Formula, Symmetry, Case, measured, Method, Remark, Result
ZnO, P42/mnm, "Ag substituting for Zn, 1 in 16", -, PBEsol, -, net spin moment of the cell 0.963 μB; largest spin moment on one atom 0.275 μB
In2GaAlO6, P-6m2, "neutral In vacancy, 30-atom cell", -, r2SCAN, -, mean outward shift of the defect site's first shell of neighbours 0.236 Å; largest shift of a host atom 0.249 Å
zinc-blende GaP, F-43m, "(110) surface, 15.4 Å film", "electron affinity = 3.74 eV ((110) face, photoemission ionisation energy less the band gap)", PBE+D3(BJ), -, electron affinity 4.17 eV
LuO8Ta2Y, "C2, no. 5", -, -, SCAN, -, computed widest gap near the Fermi level 4.533 eV; computed gap between filled and empty levels 4.533 eV
zinc-blende ZnSe, F-43m, "(110) surface, 10.1 Å film", "surface energy = 0.6 J/m² ((110) face, fracture energy, fracture experiments)", PBE, -, surface energy 0.31 J/m2
ordered Sn0.25Si0.5Ge0.25O2, "P1, no. 1", -, -, r²SCAN+D3(BJ), -, electron effective mass 0.61 m_e
O6Si2Sn, "C2, no. 5", -, -, rigid-ion Morse (force field), -, volume 14.8 Å³/atom
ordered Hg0.25Zn0.75S(010) slab, "Cm, no. 8", 7.7 Å thick, -, LAK, doubtful: it includes the strain energy of another functional's geometry, surface energy 0.39 J/m2
BrCl8Cs3P2, "C2/m, no. 12", -, -, r2SCAN, -, density 3.160 g/cm³; mean distance to the nearest neighbour 2.627 Å; lattice constant a 12.99 Å; lattice constant b 7.448 Å; lattice constant c 8.950 Å; β of the conventional cell 90.58 °
In3P2Sb(010) slab, "Imm2, no. 44", 19.3 Å thick, -, HSE06, -, electron affinity 3.95 eV
chalcopyrite CuInSe2, "I-42d, no. 122", "neutral Se-site vacancy, 32-atom supercell, elemental reference states", -, PET-MAD-S 1.6 (machine-learned potential), -, formation energy 2.21 eV
Pd, Fm-3m, -, "shear modulus = 44 GPa (ultrasonic pulse-echo overlap), Young's modulus = 117 GPa (99.5% purity), C11 = 227.1 GPa (single crystal, 300 K), C12 = 176 GPa (fcc, 298 K), C44 = 71.7 GPa (single crystal, 300 K, adiabatic), Poisson's ratio = 0.393 (polycrystal, 291 K, cast)", r2SCAN, -, shear modulus (Hill average) 37.89 GPa; Young's modulus (Hill average) 106.5 GPa; elastic constant C11 213.8 GPa; elastic constant C12 174.7 GPa; elastic constant C44 58.96 GPa; Poisson's ratio (Hill average) 0.406
Ag, "Fm-3m, no. 225", -, "shear modulus = 30.3 GPa (293 K, isotropic aggregate), Young's modulus = 75.8 GPa (298 K), C11 = 122 GPa (fcc), C12 = 93.67 GPa (single crystal, 293 K, adiabatic), C44 = 46.1 GPa (fcc, 298 K)", PET-MAD-S 1.6 (machine-learned potential), -, shear modulus (Hill average) 30.06 GPa; Young's modulus (Hill average) 80.57 GPa; elastic constant C11 107.1 GPa; elastic constant C12 72.35 GPa; elastic constant C44 43.40 GPa
O4SiTi(010) slab, "Cmmm, no. 65", 12.6 Å thick, -, r2SCAN, -, surface energy 1.18 J/m2
B4Fe2Mo(001) slab, "Immm, no. 71", 12.5 Å thick, -, r2SCAN, -, magnetic moment 0.42 μB/atom
Nb, -, "thin film exposing the (001) face, roughly 10 Å in thickness, outermost Nb sites occupied by Ag", -, PBEsol, -, work function 4.54 eV